compound	space group	case	experiment	functional	volume [Å³ per atom]
ZnNiFe4O8	#160	-	-	r2SCAN	10.6
Zn2GaIn3O8	#166	-	-	MACE-MPA-0 (machine-learned potential)	12.6
Ta2AgCu3	#156	-	-	optB86b-vdW	15.1
ordered In0.5Ga0.5S	#187	uniaxial [0001] strain of -3.6%	-	PBE+D3(BJ)	23.0
Zn2ZrTiO6	R-3	R-3 order with 0% unlike pairs	-	rigid-ion Morse (force field)	11.0
Sr2WO4	#139	external pressure of 6 GPa	-	PBE	13.9
VWMo2Si8	#119	-	-	AM05	13.0
FeCo7	#35	uniaxial [010] strain of -2%	-	EAM (force field)	11.1
hcp Cu	-	initial structure: hcp	Cu (Fm-3m): volume 11.81 Å³/atom (diffraction)	PBE	12.1
Re	P63/mmc	+3% uniaxial strain along [0001]	-	EAM (force field)	15.0
CaMnSb2	#139	external pressure of 8 GPa	-	r2SCAN	22.7
ordered Ge0.25Si0.75	#160	+4.5% biaxial strain parallel to (0001)	-	GFN1-xTB (tight binding)	24.1
Ag6AsPO8	#195	external pressure of 16 GPa	-	PBE+D3	12.5
TiCr6Ge6	#191	-	-	PBE	13.8
ordered Hg0.5Zn0.5Se	#160	+1% biaxial strain parallel to (0001)	-	Stillinger-Weber (force field)	25.5
RhBi2	#14	-1.5% biaxial strain parallel to (001)	unstrained RhBi2 (P21/c): volume 24.14 Å³/atom (diffraction)	SevenNet-0 (machine-learned potential)	25.3